popovite (Cu5As2O10)
functional: DFT-PBEsol
net magnetic moment: 0.18 μB/atom

Rh3Co2Ni (space group R32)
functional: DFT-PBEsol
net magnetic moment: 1.02 μB/atom

Mo, (110) film, about 9 Å thick, with Fe for the outermost Mo
functional: DFT-PBEsol
net magnetic moment: 1.27 μB/atom

Fe3Sn(110) (space group Fm-3m), d_slab = 6.3 Å
functional: DFT-r2SCAN
net magnetic moment: 2.00 μB/atom

marcasite-type CrSb2(010), d_slab = 13.8 Å
functional: DFT-r2SCAN
remark: not the ground state
net magnetic moment: 1.08 μB/atom

Mn3Sn (space group P63/mmc), (0001) surface, 6.4 Å film
functional: r²SCAN+rVV10
net magnetic moment: 2.45 μB/atom

Ni2AuAg (space group C2/m)
functional: DFT-r2SCAN
net magnetic moment: 0.31 μB/atom

Co, slab model of the (0001) surface, ≈10 Å thick, Co → Ir substitution at the outermost Co sites
functional: DFT-PBEsol
net magnetic moment: 1.12 μB/atom

WVO4(100) (space group Cmmm), d_slab = 13.3 Å
functional: DFT-PBE
net magnetic moment: 0.29 μB/atom

CoNi2Cu (space group Pmm2), (110) surface, 4.0 Å film
functional: DFT-PBEsol
net magnetic moment: 0.79 μB/atom

Fe2TiO5 (space group Cmcm)
functional: DFT-PBE
remark: not the ground state
net magnetic moment: 1.24 μB/atom

rutile VO2 (space group P42/mnm)
functional: DFT (LDA)
net magnetic moment: 0.33 μB/atom

hexagonal FeGe(10-10), d_slab = 10.0 Å
functional: DFT (LDA)
net magnetic moment: 0.78 μB/atom

CrTaO4(010) (space group Cmmm), d_slab = 9.8 Å
functional: DFT-PBEsol
net magnetic moment: 0.50 μB/atom

Ru2Ir, (0001) film, about 13 Å thick ({111} on the underlying cubic axes), with Co for the outermost Ru
functional: DFT-PBEsol
net magnetic moment: 0.60 μB/atom

ZrVS4, sheet
functional: DFT-PBE
net magnetic moment: 0.17 μB/atom

LiNbO3-type GaFeO3 (space group R3c)
functional: PBE+U
remark: not the ground state
net magnetic moment: 1.00 μB/atom
expt.: GaFeO3 (orthorhombic Pc2_1n, Pna21): saturation moment per atom 0.09 μB (ceramic, 5 K, vibrating sample magnetometry)

FeCo2Zn(110) (space group P4/mmm), d_slab = 6.1 Å
functional: DFT-PBE
net magnetic moment: 1.40 μB/atom

CdMnTe2 (space group P312)
functional: DFT-PBE
remark: not the ground state
net magnetic moment: 1.22 μB/atom

MnFeP2S6 (space group C2), sheet, 2 layers
functional: rev-vdW-DF2
net magnetic moment: 0.80 μB/atom

Ti2TaCo6Al3 (space group Pmm2)
functional: DFT-PBEsol
net magnetic moment: 0.03 μB/atom

MnFe2Si(110) (space group Fm-3m), d_slab = 5.8 Å
functional: DFT (LDA)
net magnetic moment: 0.53 μB/atom

TaMn2Al(110) (space group Fm-3m), d_slab = 6.3 Å
functional: DFT-PBEsol
net magnetic moment: 0.86 μB/atom

PbO-type FeTe, 2D form, 1-layer-thick film
functional: DFT-PBEsol
net magnetic moment: 0.96 μB/atom